Computed values

1. rhombohedral SrAg2PbCl6 [R-3]: r2SCAN+rVV10 electron band mass 0.75 m_e
2. orthorhombic Pb3Ge5 [Amm2], (010) in-plane biaxial strain of +2.25%: HSEsol+SOC volume 29.3 Å³/atom
3. LiBa2AgAs2 [P-6m2]: PBEsol formation energy -0.90 eV/atom
4. Si3C [C2/m], +1.5% biaxial strain in the (001) plane: HSE06 D(E) averaged from about 0.2 eV below to about 0.2 eV above EF 0.118 states/eV per atom, E_strain 4.447 meV atom⁻¹, average in-plane stress (tensile positive) 3.180 GPa
5. Ti2BC [Amm2]: PBEsol lowest Γ-point phonon frequency excluding acoustic modes (imaginary reported as negative) 308.6 cm^-1
6. cubic BaSrAuBi [F-43m]: HSE06 bulk elastic modulus 34 GPa
7. tetragonal Ga5NP4 [I-4]: PET-OMAD-S (machine-learned potential) volume 17.9 Å³/atom
8. cubic RuCo2Ga [Fm-3m]: LDA net magnetic moment μ 0.88 Bohr magnetons per atom
9. trigonal CaAg2Te2 [P-3m1]: LDA elastic constant C13 41.96 GPa, elastic constant C33 82.49 GPa, elastic constant C44 11.19 GPa, Poisson's ratio (Hill) 0.374, vL (polycrystal) 3.414 km/s, transverse wave speed cT in a polycrystalline solid 1.529 km/s
10. tetragonal CaZnN [P42/mmc]: SevenNet-l3i5 (machine-learned potential) formation energy -0.51 eV/atom
11. tetragonal Mg2SnGeAs4 [I-4]: HSE06 calculated minimum direct band gap 1.375 eV
12. tetragonal SrZn2GaSi [I4mm]: r2SCAN D(E) averaged from about 0.2 eV below to about 0.2 eV above EF 0.235 states/eV per atom, directionally averaged bare plasma frequency 4.898 eV, intraband plasma energy for polarisation parallel to the basal plane 5.423 eV, ħω_p,c 3.626 eV, orientation-averaged ρλ product 18.41 10⁻¹⁶ Ω m², ρλ perpendicular to the c-axis 15.51 10⁻¹⁶ Ω m²
13. LaSeCl [F-43m]: PBEsol volume 27.7 Å³/atom
14. VPt [P4/mmm], +2% uniaxial strain along [001]: PBEsol+D3(BJ)-ATM D(E) averaged from about 0.2 eV below to about 0.2 eV above EF 0.670 states/eV per atom, ⟨vF⟩ 4.813 10⁵ m/s, E_strain 6.324 meV atom⁻¹, uniaxial stress σ (positive in tension) 7.766 GPa
15. monoclinic MgPb2SnSe4 [C2/m]: PBEsol (remark: doubtful: the gap is so narrow that the bands may be inverted) electron band mass 0.20 m_e
16. rhombohedral Na2TlPBr6 [R-3]: r2SCAN formation energy -1.11 eV/atom
17. monoclinic Ga2IBr [C2/m]: LDA (remark: doubtful: the gap is so narrow that the bands may be inverted) hole effective mass mh* harmonically averaged over directions 0.091 m_e
18. alpha-ZnP2, (001) in-plane biaxial strain of +3%: HISS calculated minimum direct band gap 2.278 eV [measured: unstrained ZnP2 (P43212): smallest direct gap 2.46 eV (at an unstated temperature)]
19. hexagonal BaRh2Ga3 [P6/mmm]: SevenNet-0 (machine-learned potential) GH 21.48 GPa, Young's modulus (Voigt–Reuss–Hill average) 59.52 GPa, elastic constant C11 99.38 GPa, elastic constant C12 64.42 GPa, elastic constant C13 94.00 GPa, elastic constant C33 149.7 GPa
20. La2ZnIn3 [Cm]: r2SCAN D(E) averaged from about 0.2 eV below to about 0.2 eV above EF 0.679 states/eV per atom, directionally averaged bare plasma frequency 2.863 eV, orientation-averaged ρλ product 22.08 10⁻¹⁶ Ω m²
21. monoclinic Ba5SnS6 [C2/m]: PBEsol (remark: doubtful) electron band mass 0.45 m_e
22. trigonal GeZr2C3 [P3m1]: MACE-MPA-0 (machine-learned potential) (remark: without LO-TO splitting) maximum zone-center phonon frequency (no LO-TO splitting) 598 cm^-1
23. Zr2ZnAl [I4/mmm]: PET-MAD-S 1.6 (machine-learned potential) (remark: without LO-TO splitting) maximum zone-center phonon frequency (no LO-TO splitting) 326 cm^-1
24. monoclinic Cu2InScO4 [P2/m]: MS0 calculated bandgap energy 1.52 eV
25. Cd2AlPN4 [Pmn21]: PBEsol hole effective mass mh* harmonically averaged over directions 1.262 m_e, GH 74.97 GPa, Young's modulus (Voigt–Reuss–Hill average) 196.1 GPa, Poisson's ratio (Hill) 0.308, vL (polycrystal) 6.782 km/s
26. Be4Si3CN8 [C2], -3.6% uniaxial strain along [001]: r2SCAN E_strain 17.95 meV atom⁻¹, uniaxial stress σ (positive in tension) -20.28 GPa
27. monoclinic CuHg2ScTe4 [Cm]: HISS calculated bandgap energy 1.42 eV
28. L10 NiPd: r2SCAN (remark: doubtful) net magnetic moment μ 0.00 Bohr magnetons per atom
29. hexagonal TiS [P-6m2]: LDA D(E) averaged from about 0.2 eV below to about 0.2 eV above EF 0.220 states/eV per atom, ⟨vF⟩ 2.101 10⁵ m/s
30. hexagonal Ga2TeSe [P-6m2], +2.4% strain along [11-20], no Poisson relaxation: PET-OMAD-S+D3(BJ) (machine-learned potential) (remark: without LO-TO splitting) maximum zone-center phonon frequency (no LO-TO splitting) 292 cm^-1
31. cubic Pt6AgSb [Fm-3m], with the lattice vectors of Pt6CuSb: LDA D(E) averaged from about 0.2 eV below to about 0.2 eV above EF 0.702 states/eV per atom
32. tetragonal Ba2CuN2 [I4/mmm], with the lattice vectors of Ca2CuN2: rev-vdW-DF2 D(E) averaged from about 0.2 eV below to about 0.2 eV above EF 0.334 states/eV per atom